[PBEsol] Nb2GaC MAX phase [#194], aluminum substitutional on gallium, with 25% aluminum: density of states within about 0.4 eV of the Fermi level = 0.404 states/eV per atom
[r2SCAN] half-Heusler ZrCoSb [F-43m], Pb substituting for Sb, 1 in 8 (remark: doubtful: the moment doesn't fit the electron count, so bands are partly filled on this k-mesh): computed widest gap near the Fermi level = 0.993 eV, computed gap between filled and empty levels = 0.000 eV
[PBE] ZrTiO4 [P2/c], neutral O vacancy (next to 1 Ti and 2 Zr), 36-atom cell, from the pure elements (remark: doubtful: it includes the strain energy of another functional's geometry): formation energy = 5.85 eV
[RPBE] tetragonal Sc-Al compound ScAl3 [#123], germanium substitutional on aluminum (site 1 of 2), 4.17% Ge doping, -1.5% biaxial strain in the (001) plane: density of states within about 0.4 eV of the Fermi level = 0.343 states/eV per atom
[MACE-MPA-0 (machine-learned potential)] trigonal NaCu4SO3 [#156]: shear modulus (Hill average) = 17.23 GPa, Young's modulus (Hill average) = 47.63 GPa, highest zone-centre vibration of the computed cell = 599.1 cm⁻¹, Poisson's ratio (Hill average) = 0.382, longitudinal speed of sound in a polycrystal = 4.168 km/s, transverse speed of sound in a polycrystal = 1.823 km/s
[RPBE] monoclinic Na6Cl5Br [#10], neutral sodium vacancy (site 3 of 4), 24-atom supercell, referenced to the pure elements (remark: doubtful: it includes the strain energy of another functional's geometry): formation energy = 4.43 eV
[HSE06] rhombohedral ordered In0.5Ga0.5S0.5Se0.5 [#160]: computed band gap = 1.25 eV
[HSE06] wurtzite CuCl(11-20) [#186], thickness t = 3.7 Å: computed band gap = 3.32 eV [lab value: bulk CuCl (F-43m): band gap 3.39 eV (2 K)]
[PBEsol] monoclinic SiGe2N4(010) [#11], thickness t = 7.6 Å: electron affinity = 5.00 eV
[HSE06@PBE] moganite (SiO2) [C2/c]: computed smallest direct gap = 7.974 eV [lab value: SiO2 (P42/mnm): optical gap 8.75 eV (single crystal, 290 K, optical absorption threshold)]
[PBEsol] hexagonal ordered Hf0.5Ti0.5N(11-20) [#187], thickness t = 4.5 Å: density of states within about 0.2 eV of the Fermi level = 0.678 states/eV per atom
[PBE] Li6MgCl8 Suzuki phase, neutral chlorine vacancy (6-fold site), 30-atom supercell, referenced to the pure elements (remark: doubtful: it includes the strain energy of another functional's geometry): formation energy = 4.67 eV
[MACE-MPA-0 (machine-learned potential)] monoclinic BaSrCuO3 (barium strontium copper oxide) [#12]: shear modulus (Hill average) = 46.47 GPa, Young's modulus (Hill average) = 118.6 GPa, Poisson's ratio (Hill average) = 0.276, longitudinal speed of sound in a polycrystal = 5.113 km/s, transverse speed of sound in a polycrystal = 2.845 km/s, elastic Debye temperature = 372.6 K
[r2SCAN] monoclinic NbSSe [#6], two-dimensional crystal, thickness of 2 layers: work function = 5.97 eV
[PBE] hexagonal LuSi2(11-20), thickness t = 10.2 Å: mean distance to the nearest neighbour = 2.543 Å, distance between the film's outermost nuclei = 8.216 Å, shortest distance between two atoms = 2.328 Å
[PBE] monoclinic ScGa2Al3N6 (scandium gallium aluminum nitride) [#8], neutral gallium vacancy (site 1 of 2), 36-atom supercell, referenced to the pure elements (remark: doubtful: it includes the strain energy of another functional's geometry): formation energy = 7.02 eV
[PBEsol] ZnSnO3 [C2/m], (100) surface, 12.6 Å film: ionization potential = 6.17 eV
[PBEsol] LiMnAs [P4/nmm], neutral As vacancy, 24-atom cell (remark: not the ground state): density of states within about 0.4 eV of the Fermi level = 0.639 states/eV per atom, spin polarisation near the Fermi level = -27.26 %, net spin moment of the cell = 15.72 μB, largest spin moment on one atom = 2.575 μB
[PBE+D3] monoclinic Bi3SbTe6 [#6]: computed smallest direct gap = 0.210 eV
[PBE+D3(BJ)] ordered In0.75Ga0.25Te0.5Se0.25S0.25, two-dimensional crystal (remark: doubtful: it includes the strain energy of another functional's geometry): formation energy = -0.32 eV per atom
[HSE06] CuPt-ordered Ga0.5Al0.5As(11-20), thickness t = 4.1 Å: ionization potential = 5.88 eV
[PBEsol] tetragonal MoN (molybdenum nitride) [#139], (110) slab, thickness t = 6.0 Å: work function = 3.84 eV [lab value: MoN (phase not stated): work function 5.33 eV (capacitor top electrode material)]
[PBEsol] Cs2AgSbCl6 double perovskite [#225]: lattice constant a = 10.57 Å, density = 3.979 g/cm³, mean distance to the nearest neighbour = 2.861 Å, mean distance from Cs to its 12 nearest neighbours = 3.738 Å [lab value: a = 10.664 Å (213 K, diffraction)]
[PBEsol] TaNbVN3 [P-6] (remark: doubtful): density of states within about 0.4 eV of the Fermi level = 0.215 states/eV per atom